Within HSE06, Ti4Ru2NiAl9 (space group P4mm, tetragonal) (+3% [001] uniaxial strain) is found to have a calculated band-gap energy of 0.0 eV.

Within r2SCAN+D3(BJ), C18H14O2Se2 (space group P-1, triclinic) is found to have a calculated band-gap energy of 0.8 eV.

Within HSE06, LuTaO4 (lutetium tantalate) (space group Cmc21, orthorhombic) is found to have a calculated band-gap energy of 5.1 eV.

Pb5HgS6 (space group C2/m, monoclinic) was studied in HSE06, where its calculated band-gap energy equals 1.1 eV.

Within HSE06, KFeO6I (space group P312, trigonal) (under 5 GPa) is found to have a calculated band-gap energy of 3.1 eV.

Within r2SCAN, SrCuO2 (space group Cmcm) (-1% uniaxial strain along [010]) is found to have a calculated band-gap energy of 0.0 eV. When unstrained SrCuO2 (Cmcm) is measured, the band gap is 1.42 eV (single crystal, 300 K, polarized absorption).

Within r2SCAN, Nb3Cr2 (space group I4/mmm) is found to have a calculated band-gap energy of 0.0 eV.

Within MS-PBEl, HgSiSe (space group P3m1, trigonal) (under 2 GPa) is found to have a calculated band-gap energy of 0.0 eV.

C12H14N4O2 (space group P21/c, monoclinic) was studied in HSE06+D3, where its calculated band-gap energy equals 4.2 eV.

Mg2HgZnS4 (space group R3m) (R3m order with 20% unlike pairs) was studied in HSE06, where its calculated band-gap energy equals 2.1 eV.

Within TASK, RuO2 (ruthenium dioxide) (space group P42/mnm, tetragonal) (+1.5% [110]/[001] shear strain) is found to have a calculated band-gap energy of 0.0 eV. As measured, unstrained RuO2 (rutile, P42/mnm) has a band gap of 0 eV (metallic, no gap).

Ge4P5N3 (space group R3, rhombohedral) (in the unit cell of Sn4P5N3) was studied in HSE06, where its calculated band-gap energy equals 0.0 eV.

Within HSE06, NaLiSnTeO6 (space group R3, rhombohedral) is found to have a calculated band-gap energy of 4.6 eV.

alpha-TiCu4 was studied in HSE06, where its calculated band-gap energy equals 0.0 eV.

Ba3CaPb2O8 (space group P-3m1, trigonal) was studied in r2SCAN0, where its calculated band-gap energy equals 4.4 eV.

Within rVV10, C18H8N4Se2 (space group C2/m, monoclinic) is found to have a calculated band-gap energy of 0.0 eV.

CoNi2Cu2Al5 (space group P4mm, tetragonal) was studied in HSE06, where its calculated band-gap energy equals 0.0 eV.

LiAg2MoO3F3 (space group R3) was studied in HSE06, where its calculated band-gap energy equals 3.7 eV.

SnPt3S3Se5 (space group Pm, monoclinic) (-1% (001) biaxial strain) was studied in r2SCAN+D3(BJ), where its calculated band-gap energy equals 0.6 eV.

Within GLLB-SC, PbHg2S3 (space group P3m1) is found to have a calculated band-gap energy of 1.3 eV.

Within HSE06, BaIrSn (space group P4/nmm, tetragonal) is found to have a calculated band-gap energy of 0.0 eV.

Within HSE06, Ag4SiCSe6 (space group Pm, monoclinic) is found to have a calculated band-gap energy of 0.5 eV.

Within PBEsol, Al7Sb5As2 (space group R3m) (at 1.5 GPa) is found to have a calculated band-gap energy of 0.5 eV.

Sn3SeTe2 (space group P-3m1) (-1% uniaxial strain along [0001]) was studied in r2SCAN, where its calculated band-gap energy equals 0.0 eV.